DFT results

With PBE+D3, we obtain for monoclinic Zn2SnSiN4 (Pc, No. 7) (remark: doubtful: it includes the strain energy of another functional's geometry) a formation energy per atom of -0.40 eV atom⁻¹.
With PBE, we obtain for a (11-20) slab of trigonal PtSeTe (P3m1, No. 156) (film thickness 5.9 Å) a density of states within about 0.2 eV of the Fermi energy of 0.422 states/eV per atom.
With LAK, we obtain for a (100) slab of tetragonal HfZrSe4 (I-4m2, No. 119) (film thickness 7.9 Å) (remark: doubtful: the cell's symmetry or starting geometry may have kept it from a lower structure) an ionization potential of 5.67 eV.
With PET-OMAD-S (machine-learned potential), we obtain for orthorhombic Ta2AsP (Imm2, No. 44) a formation energy per atom of -0.81 eV atom⁻¹.
With MACE-MPA-0 (machine-learned potential), we obtain for Zr6C5N (P-31m) a Hill shear modulus of 143.1 GPa, an E_Hill of 355.0 GPa, a frequency of the highest optical mode at Γ in the computed cell of 656.5 cm⁻¹ and a formation energy referenced to the P63/mmc phases of ZrN and ZrC of -26.04 meV per atom.
Calculations on a V_Cl^0 center (3-fold site) in orthorhombic barium chloride (Pnma, No. 62) (Cl-rich limit, 24-atom supercell) with PBEsol yield a defect formation energy of 4.41 eV.
With AM05, we obtain for the (11-20) surface of MnZn4Se5 (R3m) (6.1 Å film) (remark: doubtful: it includes the strain energy of another functional's geometry) a specific surface energy of 0.46 J m-2.
Calculations on a V_Al^0 center (next to 8 Al and 3 Ni) in hexagonal Ni2Al5 (P6_3/mmc, No. 194) (supercell of 28 atoms) with PBE yield a density of states within about 0.4 eV of the Fermi energy of 0.334 states/eV per atom.
Calculations on a Cl_S center (site 2 of 2) in alpha-sodium disulfide (Cl doping level: 8.33%) with r²SCAN (remark: doubtful) yield a theoretical largest eigenvalue gap in the neighborhood of the Fermi level of 1.103 eV.
Calculations on a V_Ta^0 center (site 3 of 3) in monoclinic TiTa3Nb2N6 (Pm, No. 6) (supercell of 24 atoms) with r2SCAN+rVV10 (remark: doubtful: the average over energy may be far from the value at the Fermi level itself, and can even change the other way) yield a density of states within about 0.4 eV of the Fermi energy of 0.249 states/eV per atom.
Calculations on a (111) slab of cuprite cuprous oxide (film thickness 7.3 Å) with LDA+U yield a CBM depth below vacuum of 4.55 eV. Experiment gives Cu2O (cuprite, Pn-3m) an electron affinity of 3.1 eV (300 K, approximate value).
With PET-OMat-S+D3(BJ) (machine-learned potential), we obtain for rhombohedral nickel bromide (R-3m, No. 166) a formation energy per atom of -0.64 eV atom⁻¹. In experiments on NiBr2 (R-3m), the formation enthalpy is -212.1 kJ/mol (298 K).
With PBE, we obtain for the (010) surface of MoGe2 (Pnma) (3.5 Å film) an average nearest-neighbour interatomic distance of 2.540 Å, a geometric slab thickness excluding atomic radii of 1.943 Å and a shortest interatomic distance of 2.536 Å.
Calculations on a Sb_Ge center (site 2 of 7) in monoclinic SiGe (Cm, No. 8) (1/21 substitution) with PBE yield an a-axis length of 6.915 Å, a unit-cell parameter b of 3.979 Å, a cell parameter along the c axis of 22.88 Å, an average bond length at the dopant site (4 nearest neighbors) of 2.626 Å and a volumetric strain based on volume per atom of 1.222 %.
Calculations on hexagonal Ga2TeSe (P-6m2, No. 187) with PBE+D3(BJ) yield an elastic stiffness constant C44 of 11.83 GPa and a νH of 0.232.
Calculations on monoclinic lanthanum yttrium oxide (C2/m, No. 12) with r²SCAN yield a formation energy per atom of -3.79 eV atom⁻¹.
With PBE, we obtain for the (110) surface of Na2HgO2 (I4/mmm) (4.9 Å film) a theoretical band gap Eg of 2.04 eV.
With optB88-vdW, we obtain for cubic IrSi2 (Fm-3m, No. 225) a density of states within about 0.4 eV of the Fermi energy of 0.386 states/eV per atom.
Calculations on trigonal HfSTe (P3m1, No. 156) with SevenNet-0 (machine-learned potential) (remark: doubtful: it includes the strain energy of another functional's geometry) yield a formation energy per atom of -1.19 eV atom⁻¹.
Calculations on rhombohedral Na2TaNbO6 (R3m, No. 160) with PBEsol yield a formation energy per atom of -2.61 eV atom⁻¹.
Calculations on hexagonal HfTi2 (P-6m2, No. 187) with PBEsol (remark: doubtful) yield an average Fermi velocity of 2.413 10⁵ m/s.
Calculations on tetragonal Ni4AgCuSn2 (P4/mmm, No. 123) with r²SCAN (remark: doubtful: it includes the strain energy of another functional's geometry) yield a formation energy per atom of -0.05 eV atom⁻¹.
Calculations on a (11-20) slab of trigonal In2NAs (P3m1, No. 156) (film thickness 3.9 Å) with PET-OMat-S (machine-learned potential) yield a specific surface energy of 0.21 J m-2.
Calculations on a (110) slab of tetragonal PdNiAu2 (P4/mmm, No. 123) (film thickness 8.3 Å) with RPBE (remark: doubtful) yield a density of states within about 0.2 eV of the Fermi energy of 1.313 states/eV per atom.
Calculations on a Hg_Au center (next to 1 Au, 4 Cu and 5 In) in tetragonal Au3CuIn2 (P4mm, No. 99) (1/12 substitution) with r²SCAN yield a substitutional energy of 0.59 eV.
Calculations on a neutral Mo-on-Cr antisite in WMo2CrN4 (P-3m1) (32-atom cell) with r²SCAN yield a density of states within about 0.4 eV of the Fermi energy of 0.444 states/eV per atom.
With rev-vdW-DF2, we obtain for a Nb_Mo^0 center in orthorhombic NbMo (Cmmm, No. 65) (supercell of 32 atoms) a density of states within about 0.4 eV of the Fermi energy of 0.703 states/eV per atom.
With PBEsol, we obtain for a nanosheet of W3Te2Se4 an ionization potential of 4.92 eV.
With PBE, we obtain for a V_O^0 center (site 1 of 4) in trigonal Mg4GeSiO8 (P3m1, No. 156) (pure-element reservoirs, 28-atom supercell) a defect formation energy of 3.83 eV.
Calculations on the (110) surface of MoCrAl (I4mm) (4.3 Å film) with PBEsol (remark: doubtful) yield an average nearest-neighbour interatomic distance of 2.389 Å, a geometric slab thickness excluding atomic radii of 2.450 Å and a shortest interatomic distance of 2.249 Å.
Calculations on the (100) surface of PtNiAl2 (Pmn21) (8.3 Å film) with PBE yield an average nearest-neighbour interatomic distance of 2.495 Å, a geometric slab thickness excluding atomic radii of 6.199 Å and a shortest interatomic distance of 2.458 Å.
Calculations on orthorhombic In3AlGa2P2As4 (C222, No. 21) with PBE yield a formation energy referenced to the P2 phases of In3Ga3P2As4 and In3Al3P2As4 of 4.537 meV per atom.